First-principles data

crystal & space group & case & theory & result & experiment \\
\hline
hexagonal diamond Si & P6_3/mmc, No. 194 & +1.5% biaxial strain in the (0001) plane & SCC-DFTB (tight binding) & average volume per atom 20.9 Å^3/atom & unstrained Si (Fd-3m): volume = 20.02 Å³/atom (298 K, diffraction) \\
Zr2FeZn & P4/mmm & - & r²SCAN & lowest zone-center optical phonon frequency (negative if imaginary) 104.9 cm-1 & - \\